DFT results

Q: What does r2SCAN meta-GGA give for Ba₁₂La₇TmTi₈Nb₈O₆₀ (space group P3m1) (remark: 4f moments left out)?
A: The magnetic moment is 0.00 μB/atom.

Q: What does r2SCAN meta-GGA give for HoFeSi3 (space group Cmmm) (remark: 4f moments left out)?
A: The magnetic moment is 0.00 μB/atom.

Q: What does HSE06 hybrid DFT give for ZnAlAsSe (space group R3m)?
A: The magnetic moment is 0.00 μB/atom.

Q: What does r2SCAN meta-GGA give for Cu₁₆Fe₈SnSi₇Se₃₂ (space group C2)?
A: The magnetic moment is 0.00 μB/atom.

Task: estimate the HSEsol result for Sr₃Ga₂O₆ (space group R3̄c).
Answer: magnetic moment 0.00 μB/atom

Task: estimate the DFT-LDA result for MnP-type iridium monosilicide (space group Pnma).
Answer: magnetic moment 0.00 μB/atom

Task: estimate the r2SCAN meta-GGA result for SrZn4Ge3 (space group P4/mmm).
Answer: magnetic moment 0.00 μB/atom

Q: What does r²SCANh give for NaBiSe₂ (space group R3̄m)?
A: The magnetic moment is 0.00 μB/atom.

Q: What does r2SCAN meta-GGA give for Li₄Tb₃Sn₄ (space group Immm) (remark: 4f moments left out)?
A: The magnetic moment is 0.00 μB/atom.

Task: estimate the r²SCAN+rVV10 result for Y₅GeTe₅ (space group C2/m).
Answer: magnetic moment 0.00 μB/atom

Task: estimate the r²SCAN+U+rVV10 result for 2H-copper scandium oxide.
Answer: magnetic moment 0.00 μB/atom

Q: What does r²SCAN+rVV10 give for Cs2SiSe4 (space group C2/m)?
A: The magnetic moment is 0.00 μB/atom.

Task: estimate the r²SCAN0 result for Y₈GaAl₇O₂₄ (space group P1̄).
Answer: magnetic moment 0.00 μB/atom

Q: What does HSE06 hybrid DFT give for Al₁₅RhW₈O₄₈ (space group P312)?
A: The magnetic moment is 0.00 μB/atom.

Task: estimate the r2SCAN meta-GGA result for Ca2Ir2Zn (space group Immm) (remark: the magnetic order is undecided).
Answer: magnetic moment 0.00 μB/atom

Task: estimate the r2SCAN meta-GGA result for Sc₈Ti₉InB₃₆ (space group R3̄m).
Answer: magnetic moment 0.00 μB/atom

Q: What does r²SCAN+rVV10 give for Ce5Sb4As (space group I4/mmm)?
A: The magnetic moment is 0.00 μB/atom.

Q: What does r2SCAN meta-GGA give for BaSr7Ta32O88 (space group P312)?
A: The magnetic moment is 0.00 μB/atom.

Q: What does r²SCAN+rVV10 give for Y3Cu4Sn4 (space group Immm)?
A: The magnetic moment is 0.00 μB/atom.

Q: What does r2SCAN meta-GGA give for K₂(NO₂)(NO₃) (space group P1̄)?
A: The magnetic moment is 0.00 μB/atom.

Q: What does HSE06+D3 give for Zn₂Si₂As₃P (space group C2)?
A: The magnetic moment is 0.00 μB/atom.

Task: estimate the r2SCAN meta-GGA result for DyCu₃Mn₄O₁₂ (space group Im3̄) (remark: 4f moments left out).
Answer: magnetic moment 0.50 μB/atom

Q: What does r2SCAN meta-GGA give for CrIr₃ (space group Pm3̄m)?
A: The magnetic moment is 0.33 μB/atom.

Q: What does HSE06 hybrid DFT give for Mg7V9O16 (space group P-1)?
A: The magnetic moment is 0.09 μB/atom.

Q: What does r2SCAN meta-GGA give for Mn₂CoGe₃ (space group Cmmm)?
A: The magnetic moment is 0.00 μB/atom.

Task: estimate the r²SCAN+rVV10 result for AgGaSnSe₄ (space group I4̄).
Answer: magnetic moment 0.00 μB/atom

Q: What does r²SCANh give for Cu16NbP15N32 (space group I-4)?
A: The magnetic moment is 0.00 μB/atom.

Q: What does r2SCAN meta-GGA give for Zr₄N₅ (space group C2/m)?
A: The magnetic moment is 0.00 μB/atom.

Measurements on MnCoRhSn (F-43m) find a saturation moment per atom of 1.208 μB (5 K, SQUID magnetometry).
Q: What does r2SCAN meta-GGA give for quaternary Heusler MnCoRhSn (space group F-43m)?
A: The magnetic moment is 1.29 μB/atom.

Task: estimate the r²SCAN+rVV10 result for Li₆AuSn (space group R3̄m).
Answer: magnetic moment 0.00 μB/atom

Q: What does r2SCAN meta-GGA give for Gd₃CdAlS₇ (space group P6₃) (remark: the magnetic order is undecided)?
A: The magnetic moment is 0.00 μB/atom.

Q: What does r2SCAN meta-GGA give for CaPbTi₂O₆ (space group Amm2)?
A: The magnetic moment is 0.00 μB/atom.